cubic V3Si by PBEsol → bulk modulus 208 GPa [experimental value: bulk modulus 176 GPa (300 K)]
Cs4IBr3 in Im-3m by PBEsol → bulk modulus 15 GPa
tetragonal PbTiO3 in P4mm, -3% (001) biaxial strain by PBEsol → bulk modulus 82 GPa [experimental value: PbTiO3 (tetragonal perovskite, P4mm): bulk modulus 82.4 GPa (298 K, Birch-Murnaghan fit with K0' fixed at 4, high-pressure X-ray diffraction)]
LiScS2 in R-3m, +0.75% uniaxial strain along [1-100] by PBEsol → bulk modulus 59 GPa
zinc-blende BeSe in F-43m, -0.75% biaxial strain in the (001) plane by PBEsol → bulk modulus 83 GPa [experimental value: unstrained BeSe (F-43m): bulk modulus 92.2 GPa]
scheelite SrWO4 by PBEsol → bulk modulus 72 GPa [experimental value: bulk modulus 64 GPa]
TaNbC in P-3m1, m/n superlattice, m = 2, n = 2 by PBEsol → bulk modulus 253 GPa
wurtzite CdS in P6_3mc, external pressure of 6 GPa by PBEsol → bulk modulus 88 GPa [experimental value: CdS (P63mc) at ambient pressure: bulk modulus 59 GPa]
ZrHfC2 in P4/mmm by PBEsol → bulk modulus 243 GPa
TaNbC2 in R-3m by PET-OMAD-S (machine-learned potential) → bulk modulus 290 GPa
WTiN in R3m by PBEsol → bulk modulus 274 GPa
InAl2P2As in I-4m2 by SCAN → bulk modulus 79 GPa
zinc-blende InP in F-43m, at 2 GPa by PBEsol → bulk modulus 76 GPa [experimental value: InP (zincblende, F-43m) at ambient pressure: bulk modulus 71.1 GPa (300 K, derived from measured elastic constants, ultrasonic wave velocity)]
rock-salt SrS in Fm-3m, at 4 GPa by PBEsol → bulk modulus 70 GPa [experimental value: SrS (Fm-3m) at ambient pressure: bulk modulus 58 GPa]
TaMo3 in Fm-3m by PBEsol → bulk modulus 265 GPa
L12 Pd3Au by PET-OMAD-S (machine-learned potential) → bulk modulus 173 GPa